{"compound": "Sc4Hf3O12", "space_group": "P-1", "system": "(10-2) surface", "method": "r2SCAN", "γ_surf [J/m2]": 1.17}
{"compound": "Al2GeTe", "space_group": "I-42d", "system": "temperature: 300, mass of: Al, mass: 75.0", "method": "Boltzmann equation in the hybrid HSE06, with Al's mass set to 75", "average κL at room temperature (HSE06 BTE, one element's mass modified) [W m-1 K-1]": 13.09, "maximum directional κ_lat at room temperature from the phonon BTE with HSE06 force constants and an artificial mass for one element [W m-1 K-1]": 13.21, "smallest principal value of the HSE06 BTE lattice thermal conductivity tensor at room temperature with the mass of one element artificially altered [W m-1 K-1]": 12.83, "ratio of maximum to minimum directional lattice thermal conductivity at room temperature from the Boltzmann transport equation with HSE06 and a modified atomic mass for one element": 1.03, "average isotopically pure lattice thermal conductivity at room temperature (BTE, HSE06, atomic mass of one element changed) [W m-1 K-1]": 13.40, "phonon ⟨Γ/ω⟩ at room temperature (HSE06, BTE, modified mass for one element) [%]": 0.80}
{"compound": "V6Mo", "space_group": "R-3", "method": "PBEsol", "ρel-ph (T = 300 K, lowest-resistivity direction) [micro-ohm cm]": 25.66, "maximum-to-minimum directional resistivity ratio": 1.06, "phonon-limited electrical resistivity at 77 K from the Ziman formula [micro-ohm cm]": 3.02, "relative temperature coefficient of the electron-phonon resistivity, d(ln ρ)/dT, at room temperature [% per K]": 0.380, "Drude transport lifetime τtr at room temperature [fs]": 5.0, "DFT-PBEsol intraband plasma frequency [eV]": 6.11}
{"compound": "zinc-blende BePo", "method": "HSE06", "calculated minimum vertical gap between the valence and conduction bands [eV]": 2.53, "calculated Eg^SOC [eV]": 1.37, "mass density [g cm⁻³]": 7.25, "formation energy with respect to competing phases [meV per atom]": -152, "expt.": "density 7.3 g/cm³ (sphalerite)"}
{"compound": "NiC2O4", "space_group": "P21/c", "method": "r²SCAN+U", "E_f [eV atom⁻¹]": -1.30, "expt.": "formation enthalpy -857.1 kJ/mol, or -1.269 eV/atom (National Bureau of Standards tables' recommended value)"}
{"compound": "IrO4Sc", "space_group": "P21/c", "method": "r2SCAN", "mass density [g cm⁻³]": 7.46, "formation energy with respect to competing phases [meV per atom]": 29, "cohesive energy [eV atom⁻¹]": 5.81}
{"compound": "Ba2CuLa4O10Pt", "space_group": "Cmmm", "method": "r²SCAN+U", "bulk modulus B [GPa]": 124}
{"compound": "Au3Pd4", "space_group": "Immm", "method": "PBEsol", "atomic volume [Å3/atom]": 15.6}
{"compound": "CrVO4-type InO4V", "method": "a fit to the RPA's screening (on r²SCAN's bands)", "screening wave vector [Å⁻¹]": 1.36}
{"compound": "spinel Fe2MnO4", "space_group": "Fd-3m", "method": "HSE06", "calculated bandgap [eV]": 1.34, "expt.": "Fe2MnO4 (Fd-3m): band gap 1.5 eV (nanostructure, 6 nm, diffuse reflectance)"}
{"compound": "rock-salt BaTe", "space_group": "Fm-3m", "system": "temperature: 300, mass of: Te, mass: 55.0", "method": "Boltzmann equation in r²SCAN, with Te's mass set to 55", "orientation-averaged phonon thermal conductivity at room temperature from the Boltzmann transport equation using r²SCAN and a modified mass for one element [W m-1 K-1]": 6.17, "phonon thermal conductivity κph in the highest-κ direction at room temperature, from the Boltzmann equation with r2SCAN and a modified mass for one element [W m-1 K-1]": 6.17, "r2SCAN BTE phonon thermal conductivity κph in the direction of poorest heat conduction at room temperature, with one element assigned a different mass [W m-1 K-1]": 6.17, "lattice thermal conductivity anisotropy κ_max/κ_min at room temperature with one element's mass changed (BTE, r2SCAN)": 1.00, "κ_lat (avg., isotopically pure, 300 K, r2SCAN-BTE, mass of one element modified) [W m-1 K-1]": 6.23, "mean phonon Γ/ω at room temperature (r2SCAN BTE, atomic mass of one species altered) [%]": 1.26}
{"compound": "As2SSe2", "space_group": "C2/m", "method": "HSE06", "calculated bandgap [eV]": 1.11, "expt.": "As2SSe2 (amorphous): optical gap 1.62 eV (298 K, photon energy where absorption coefficient is about 8 cm-1, optical transmission)"}
{"compound": "AgPd3S4", "space_group": "P42/m", "system": "(100) face", "method": "r²SCAN+rVV10", "γ_surf [J/m2]": 0.96}
{"compound": "BaCuScTe3", "space_group": "Cmcm", "method": "HSE06", "lattice thermal conductivity along the a axis at room temperature from the Boltzmann transport equation with HSE06 [W m-1 K-1]": 2.46, "HSE06-BTE κl ∥ b at room temperature [W m-1 K-1]": 0.96, "lattice thermal conductivity along the c axis at room temperature (BTE, HSE06) [W m-1 K-1]": 1.29, "phonon mean free path at 50% cumulative lattice thermal conductivity at room temperature (BTE, HSE06) [nm]": 13.4, "direction-averaged LTC in the isotopically pure limit at room temperature (phonon BTE at the HSE06 level) [W m-1 K-1]": 1.58, "relative contribution of four-phonon processes to the scattering of heat-carrying modes at room temperature, from the Boltzmann transport equation with HSE06 [%]": 12.1}
{"compound": "chalcopyrite AlLiTe2", "method": "derived from AMSET without the carriers' screening of phonons (r²SCAN's bands fitted to HSE06's, with spin-orbit coupling), and from the phonons' Boltzmann equation (r²SCAN)", "maximum n-type thermoelectric figure of merit at room temperature using the computed κL": 0.0368}
{"compound": "K2Te3Zr", "space_group": "P21/c", "method": "r2SCAN", "net magnetic moment μ [μB/atom]": 0.00}
{"compound": "Bi4SeTe2", "space_group": "R-3m", "method": "r²SCAN+D4", "mass density [g cm⁻³]": 8.20, "formation energy with respect to competing phases [meV per atom]": 2, "D(EF) [per eV per atom]": 0.02}
{"compound": "AsCdInS", "space_group": "R3m", "method": "strained cells' stresses (r²SCAN+rVV10)", "longitudinal modulus used as AMSET input [GPa]": 91}
{"compound": "O2Ta3", "space_group": "Aem2", "method": "r²SCAN+rVV10", "E_f [eV atom⁻¹]": -1.69}
{"compound": "Al2SiTe", "space_group": "I-42d", "method": "AMSET without the carriers' screening of phonons (r²SCAN's bands fitted to HSE06's, with spin-orbit coupling)", "electron mobility at 600 K (AMSET) [cm²/(V s)]": 79, "(S²σ)_max (n-type, T = 600 K, AMSET) [μW/(cm K²)]": 27.2, "n-type Seebeck coefficient S (10¹⁹ cm⁻³, 600 K, AMSET) [μV K⁻¹]": -374, "peak n-type ZT at 600 K with an assumed lattice thermal conductivity": 0.94, "AMSET electron mobility along the second-best axis at 600 K [cm²/(V s)]": 90, "intrinsic electron–polar-phonon scattering rate at 600 K [per ps]": 46.8}
{"compound": "GeNaO5Sb", "space_group": "C2/c", "system": "(10-1) face", "method": "r²SCAN+rVV10", "γ_surf [J/m2]": 1.50}
{"compound": "AuEr2Pt", "space_group": "Pmc21", "method": "r²SCAN, harmonic", "maximum phonon energy ħω_max (r²SCAN) [cm-1]": 136, "DFT (r2SCAN) frequency of the lowest-lying period-doubling lattice mode (imaginary taken as negative) [cm-1]": 34, "edge wavenumber ratio ν_high/ν_low for the first gap in the r2SCAN lattice vibration spectrum (1 in the absence of a gap)": 1, "one-dimensional root-mean-square displacement of platinum at 0 K from r2SCAN [Å]": 0.03407, "mean force constant of Pt (r2SCAN) [N/m]": 87, "one-dimensional root-mean-square displacement of platinum at 298 K from r2SCAN [Å]": 0.09}
{"compound": "Y3Ir3Zn", "space_group": "Cmcm", "method": "r2SCAN", "atomic volume [Å3/atom]": 20.5}
{"compound": "V7Ge", "space_group": "Im-3m", "method": "Meep, on r²SCAN", "wire-grid polarisation extinction ratio for 248 nm light [dB]": 29.8, "wire-grid transmittance T at λ = 248 nm [%]": 54}
{"compound": "Al2Ge2K", "space_group": "I4/mmm", "method": "r2SCAN", "E_f [eV atom⁻¹]": -0.18}
{"compound": "Bi3Ca4", "space_group": "I-43d", "method": "r²SCAN+rVV10, Reuss's bound at 300 K", "r2SCAN+rVV10 bulk modulus (Reuss average) at room temperature [GPa]": 36.3}
{"compound": "hexagonal close-packed Ni", "system": "(10-10) face", "method": "r2SCAN", "γ_surf [J/m2]": 2.16, "expt.": "Ni (Fm-3m): mean surface energy 2.28 J/m²"}
{"compound": "pyroxene-type BiGaO3", "method": "Boltzmann equation in r²SCAN", "wave-like tunneling fraction of the lattice thermal conductivity at room temperature from the Boltzmann transport equation with r2SCAN [%]": 15.58, "lattice thermal conductivity anisotropy ratio κ_max/κ_min at room temperature (BTE, r2SCAN)": 2.16, "minimum principal component of κph(300 K) from the BTE at the r²SCAN level [W m-1 K-1]": 1.86, "average frequency-normalised phonon broadening at room temperature at the r2SCAN level [%]": 2.8, "κl,avg (300 K, phonon BTE, r2SCAN) [W m-1 K-1]": 2.99}
{"compound": "PdTl2", "space_group": "I4/mcm", "system": "(211) surface", "method": "r2SCAN", "electron work function [eV]": 3.79}
{"compound": "Mg3O11Ta6", "space_group": "P-3m1", "method": "DD-RSH-CAM with spin-orbit coupling", "calculated bandgap [eV]": 1.50}
{"compound": "Ga2O5Si", "space_group": "Pnnm", "method": "r2SCAN", "highest principal lattice thermal conductivity (LTC) at room temperature from an r2SCAN phonon BTE calculation [W m-1 K-1]": 6.55}
{"compound": "Hf4GaN2", "space_group": "P63/mmc", "method": "Meep, on r²SCAN", "wire-grid polarisation extinction ratio for 365 nm light [dB]": 26.1, "wire-grid transmittance T at λ = 365 nm [%]": 65}